First-principles data

TlAl3P2Se2 (I-4m2)
functional: rev-vdW-DF2
crystal density: 4.47 g/cc
energy relative to the most stable decomposition products: 22 meV per atom

La2CrH6 (Fm-3m)
functional: r2SCAN meta-GGA
formation enthalpy: -0.50 eV atom⁻¹

doped GaP layer (d = 1.7 µm, N = 1·10¹⁵ cm⁻³)
functional: PBE phonon scattering with HSE06-matched bands in an energy-diffusion equation
drift velocity of electrons at the breakdown electric field: 0.734 10⁷ cm/s

Si: the Si(001) surface with 1 Cl and 2 H added, structure c50530
functional: r2SCAN meta-GGA
energy relative to the initial configuration: -7.26 eV

LiBO2 (I-42d)
functional: rev-vdW-DF2
formation enthalpy: -2.52 eV atom⁻¹
experiment: LiBO2 (monoclinic, P21/c): formation enthalpy = -1018 kJ/mol

⅓ H + ⅓ NC + ⅓ OH on the C face of 3C-SiC(111)
functional: VASP (PBE)
remark: counted from the hydrogen-terminated face
surface stress change: -0.482 N/m

Ba2HgTeO6 (R-3)
functional: r²SCAN+rVV10
magnetization M: 0.00 μB/atom

Li2Ca2Ta3O10 (I4/mmm)
functional: r2SCAN meta-GGA
mean atomic volume: 12.0 Å³/atom
experiment: volume = 11.85 Å³/atom (diffraction)

Ca2MnIrSi2 (P-4m2)
functional: r²SCAN, with faces that a learned potential relaxed and DFT didn't
formation energy of a 5 nm nanoparticle from MLIP-relaxed slabs (no DFT relaxation): -0.501 eV atom⁻¹

(010) Nb₂KS₄ surface (Pmm2)
functional: r2SCAN meta-GGA
specific surface energy: 0.37 J m-2

Sc₂HCl (P3m1)
functional: r2SCAN meta-GGA
calculated bandgap energy: 0.00 eV

InSBr (P21/m)
functional: HSE06 hybrid DFT
calculated bandgap energy: 2.66 eV

InMnNi₂ (Fm-3m)
functional: r2SCAN meta-GGA
crystal density: 8.71 g/cc
energy relative to the most stable decomposition products: 49 meV per atom
cohesive energy: 3.94 eV atom⁻¹
total DOS at the Fermi energy: 0.83 per eV per atom

TaInS₂ (R-3m)
functional: r2SCAN meta-GGA
formation enthalpy: -0.90 eV atom⁻¹

SnCa₂O₄ (Pbam)
functional: r2SCAN meta-GGA
calculated bandgap energy: 3.52 eV
experiment: band gap = 5.05 eV

cubic Hf3N4 (I-43d), (100) surface
functional: r2SCAN meta-GGA
remark: may be polar
specific surface energy: 2.14 J m-2